First-principles data

At the DFT (PBEsol) level, Li2HgSiS3Se in Cm shows a static dielectric constant of 10.6. According to hybrid DFT (HSE06), tetragonal ScAlN2 (scandium aluminum nitride) in No. 123 (external pressure of 6 GPa) has a relative volume change of -2.396 %. According to PET-MAD-S 1.6 (machine-learned potential), rhombohedral Ra4AsP3H4 in No. 160 has a Debye temperature derived from elastic moduli of 153.1 K. According to HSEsol, rhombohedral In2Ga2PAs3 in No. 160 has a calculated smallest valence-to-conduction band gap at the same k-point of 0.480 eV. According to DFT (r2SCAN), cubic PbTiF6 (lead titanium fluoride) in No. 225 (remark: without LO-TO splitting) has a highest-frequency Γ mode without LO–TO splitting of 633 cm^-1. According to PBEsol+SOC, tetragonal La-Mn-Ga compound LaMn2Ga2 in No. 139 (remark: not the ground state) has a D(E) averaged from about 0.2 eV below to about 0.2 eV above EF of 1.016 states/eV per atom, a maximum local spin moment of 3.381 μB and a largest absolute orbital contribution to an atom's magnetic moment of 0.004 μB. At the DFT (r2SCAN) level, hexagonal CsScS2 (cesium scandium sulfide) in No. 194 (external pressure of 3 GPa) shows a relative volume change of -5.175 %. At the hybrid DFT (HSE06) level, tetragonal AlAsO4 in No. 109 (remark: doubtful: it includes the strain energy of another functional's geometry) shows a ΔHf of -2.07 eV atom⁻¹. Measurements on AlAsO4 (P3121) find a formation enthalpy of -1431.1 kJ/mol (298.15 K). According to DFT (PBEsol), monoclinic Ti2S3 (titanium sulfide) in No. 12 (cell parameters taken from Sc2S3) has a net magnetic moment μ of 0.03 μB/atom. According to rVV10, triclinic VN2F4 in No. 2 has a ΔHf of -2.06 eV atom⁻¹. At the PET-OMat-S (machine-learned potential) level, Al3SnCu2 in Fmm2 shows a bulk modulus B of 77 GPa. At the r2SCAN+D3(BJ) level, 1T-PdSe2 in No. 164 (external pressure of 4 GPa) (remark: doubtful: the k-mesh, or the interpolation on it, may be too coarse) shows a frequency of the lowest Γ-point optical mode (negative values denote imaginary frequencies) of 122.1 cm^-1. At the PET-OMAD-S (machine-learned potential) level, SrGaAlTeSe3 in Aem2 shows a volume per atom of 27.5 Å3/atom. According to hybrid DFT (HSE06), tetragonal Ti-Rh-Cu compound TiRhCu2 in No. 123 has a volume per atom of 13.2 Å3/atom. At the r2SCAN+SOC level, tetragonal TaRu5Si4 (tantalum ruthenium silicide) in No. 123 (-1.5% isotropic strain within the (110) plane) shows a D(E) averaged from about 0.2 eV below to about 0.2 eV above EF of 0.329 states/eV per atom and a mean in-plane normal stress in the tension-positive convention of -6.388 GPa. At the r2SCAN+D4 level, monoclinic Cd2MgHg2ZnS6 in No. 8 shows a volume per atom of 23.8 Å3/atom. According to TASK, cubic Pb2AlNbO6 (lead aluminum niobium oxide) in No. 225 (shear strain of +3.6% between the [001] and [110] directions) has a calculated smallest valence-to-conduction band gap at the same k-point of 3.592 eV. According to hybrid DFT (HSE06), orthorhombic Ti-Ta-Au compound Ti2TaAu in No. 40 (cell parameters taken from Ti2VAu) has a calculated band-gap energy of 0.00 eV. According to r2SCAN+D3(BJ), tetragonal LuPO4 in No. 125 has a ΔHf of -3.16 eV atom⁻¹. Experiment gives LuPO4 (I41/amd) a formation enthalpy of -1956 kJ/mol (powder, 298.15 K, oxide-melt solution calorimetry). At the DFT (PBEsol) level, Zr3C in R-3c shows a ΔHf of -0.43 eV atom⁻¹. According to hybrid DFT (HSE06), orthorhombic TiHf2NbC4 (titanium hafnium niobium carbide) in No. 25 has a ΔHf of -0.95 eV atom⁻¹. According to PET-MAD-S 1.6 (machine-learned potential), monoclinic Pt4Si3Ge in No. 6 (uniaxial strain ∥ [001]: -1%) has a volume per atom of 15.4 Å3/atom. At the DFT (PBEsol) level, Cu2SiS3 in Cmc21 (+2.25% biaxial strain in the (010) plane) (remark: doubtful) shows a mean electronic dielectric constant ε∞ of 9.353 and a zero-frequency electronic refractive index (directional average) of 3.058. At the DFT (r2SCAN) level, LuCuSnS3 in P21/m shows a hole effective mass (harmonic mean over directions) of 0.729 m0, a polycrystalline shear modulus in the Voigt-Reuss-Hill approximation of 24.57 GPa, a Hill Young's modulus EH of 62.65 GPa, a νH of 0.275 and a longitudinal wave velocity of the polycrystalline aggregate of 3.660 km/s. According to DFT-LDA, AgCuO2 in C2/m (remark: doubtful: it includes the strain energy of another functional's geometry) has a ΔHf of -0.50 eV atom⁻¹. According to DFT (PBEsol), tetragonal Mo5GeSi4 in No. 123 has a bulk modulus B of 220 GPa. At the DFT (r2SCAN) level, CuAu-I ordered InGaAs2 (uniaxial strain ∥ [001]: +1%) shows a volume per atom of 25.6 Å3/atom. According to DFT (r2SCAN), tetragonal HfZrN2O in No. 107 (+1.5% strain along the [110] axis, no transverse cell relaxation) has a calculated band-gap energy of 2.09 eV. At the DFT (PBEsol) level, TiTaZnC in R3m shows a bulk modulus B of 160 GPa. At the PET-OMat-S (machine-learned potential) level, anti-rutile Ti2N (remark: without LO-TO splitting) shows a highest-frequency Γ mode without LO–TO splitting of 621 cm^-1. At the DFT (r2SCAN) level, cubic ZrNb3C4 (zirconium niobium carbide) in No. 221 shows a resistivity ρ at 300 K of 28.7 uOhm cm. According to hybrid DFT (HSE06), hexagonal Sr-Cu-Al compound SrCu2Al3 in No. 191 has a D(E) averaged from about 0.2 eV below to about 0.2 eV above EF of 0.256 states/eV per atom.